First-principles data

CaCu3Pt4O12 (#204), keeping the CaCu3Mn4O12 lattice | WC | net spin moment 0.00 μB per atom
Heusler Ni2MnSn (#225) | DFT (PBEsol) | net spin moment 1.03 μB per atom; vs measured: saturation moment per atom = 1.01 μB (Heusler, 10 K)
Sr3Fe2O5Br2 (#139) | PBE+D3(BJ) (remark: not the ground state) | net spin moment 0.65 μB per atom
Co4NiAl5 (#83), (001)-plane biaxial strain: -3.6%, cell clamped out of plane | DFT (PBEsol) | net spin moment 0.00 μB per atom
TiReS2Te2 (P-6m2) | DFT-LDA | net spin moment 0.06 μB per atom
VSnS4 (#10), uniaxial [001] strain of -0.8% | PBE+D3(BJ) | net spin moment 0.12 μB per atom
VNiSi (#216) | DFT (PBE) | net spin moment 0.28 μB per atom
BaSrMn2O6 (#187), uniaxial [1-100] strain of +1.2% | DFT (PBE) (remark: not the ground state) | net spin moment 0.60 μB per atom
nickel(II) hexafluoroantimonate (#2) | mBJ | net spin moment 0.13 μB per atom
TiVO4 (#119) | DFT (PBEsol) | net spin moment 0.16 μB per atom
α-cobalt | WC | net spin moment 1.62 μB per atom; vs measured: saturation moment per atom = 1.72 μB (single crystal, Magnetization curves down to 2.4 K)
MnCoNi2 (Pmm2) | LAK | net spin moment 1.68 μB per atom